DFT results

According to PBEsol+U, ScWO4 (space group Cmmm) (remark: doubtful: the cells may be in different spin or electronic states, so their differences needn't come from the stated change) has an electronic density of states near the Fermi level (within about 0.2 eV) of 0.366 states/eV per atom.
At the vdW-DF3-opt1 level, InGeAlTe₃ (space group #156) shows an electronic density of states near the Fermi level (within about 0.2 eV) of 0.259 states/eV per atom.
At the PBEsol level, KNaAl₂Si₂ (space group #99) (remark: without LO-TO splitting) shows a maximum zone-center phonon frequency (no LO-TO splitting) of 386 cm^-1.
Experimentally, PdSe (P42/mbc) has a volume of 19.50 Å³/atom (153 K, diffraction). At the PET-OMat-S (machine-learned potential) level, PdSe (space group #131) shows a V/N of 22.6 Å³/atom.